| Compound | Symmetry | System | Theory | Remark | Result | experiment |
|---|---|---|---|---|---|---|
| AlPO4 | No. 82 | - | DFT-PBEsol | - | calculated minimum direct energy gap 5.790 eV | - |
| TaNbO5 | No. 10 | under biaxial strain of +2.4% in the (001) plane, other dimensions fixed | DFT-r2SCAN | - | calculated energy band gap 2.92 eV | - |
| ordered Ga0.5Al0.5N | No. 160 | under uniaxial strain of -0.75% in the [11-20] direction | PBE0@PBE | - | calculated minimum direct energy gap 4.660 eV | - |
| cubic double perovskite Ba2BiTaO6 | - | uniaxially strained by +3% along [111], zero transverse strain | DFT-r2SCAN | - | reciprocal of the direction-averaged inverse hole effective mass 0.370 m₀; strain energy 8.050 meV/atom; σ (uniaxial, tension positive) 5.080 GPa | - |
| galena (PbS) | No. 225 | - | DFT (LDA) | - | Voigt–Reuss–Hill shear modulus 34.65 GPa; modulus of elasticity (Hill average) 88.07 GPa; elastic modulus C11 163.6 GPa; elastic modulus C12 14.32 GPa; elastic modulus C44 19.54 GPa; Poisson's ratio (Voigt–Reuss–Hill average) 0.271 | shear modulus = 33 GPa (cubic, polycrystal, 293 K, isotropic average from single-crystal data), Young's modulus = 71.5 GPa (galena), C11 = 127 GPa (galena, single crystal, 298 K), C12 = 29.8 GPa (300 K), C44 = 23 GPa (300 K), Poisson's ratio = 0.28 (rock salt, ultrasonic sound velocity) |
| ordered Hg0.5Mg0.5Se | No. 156 | ordered, space group P3m1, 38% unlike pairs | DFT-PBE | doubtful: it includes the strain energy of another functional's geometry | ΔE relative to the P63mc configuration -5.857 meV/atom | - |
| PbSi5C6 | No. 156 | - | PET-OMat-S (machine-learned potential) | - | lowest optical-branch frequency at the BZ center (negative for an imaginary mode) 67.66 cm-1 | - |
| ordered SnS1.5Se0.5 | No. 8 | -1.2% equibiaxial strain in (100) | PBE+D3(BJ) | - | reciprocal of the direction-averaged inverse hole effective mass 0.739 m₀; strain energy 3.059 meV/atom; mean in-plane stress σ∥ (positive = tensile) -1.753 GPa | - |
| NiAs-type RhBi | - | - | DFT-PBE | - | volume per atom 21.7 A^3/atom | volume = 20.55 Å³/atom (diffraction) |
| Pb2AlNbO6 | Pmm2 | - | mBJ | - | reciprocal of the direction-averaged inverse hole effective mass 0.597 m₀ | - |
| InGaAlN3 | No. 156 | -1.5% equibiaxial strain in (11-20) | HSE06@PBE | - | calculated minimum direct energy gap 3.060 eV | - |
| SiP | - | 2D sheet | PBEsol+D3(BJ) | - | ionization potential 5.75 eV | - |
| WRuO4 | Cmmm | -2% biaxial strain in the (010) plane | DFT-PBE | doubtful | strain energy 18.80 meV/atom | - |
| HfSiO4 | I-4m2 | - | HSE06@PBE | - | calculated energy band gap 5.84 eV | HfSiO4 (amorphous): band gap = 6.0 eV |
| TiCo | No. 221 | - | DFT-PBE | not the ground state; doubtful | net magnetization 0.43 μ_B/atom | - |
| TlGaSeTe | No. 187 | - | PET-MAD-S 1.6+D3(BJ) (machine-learned potential) | - | Voigt–Reuss–Hill shear modulus 14.34 GPa; modulus of elasticity (Hill average) 36.79 GPa; elastic modulus C11 66.18 GPa; elastic modulus C12 22.18 GPa; elastic modulus C13 10.75 GPa; elastic modulus C33 43.45 GPa | - |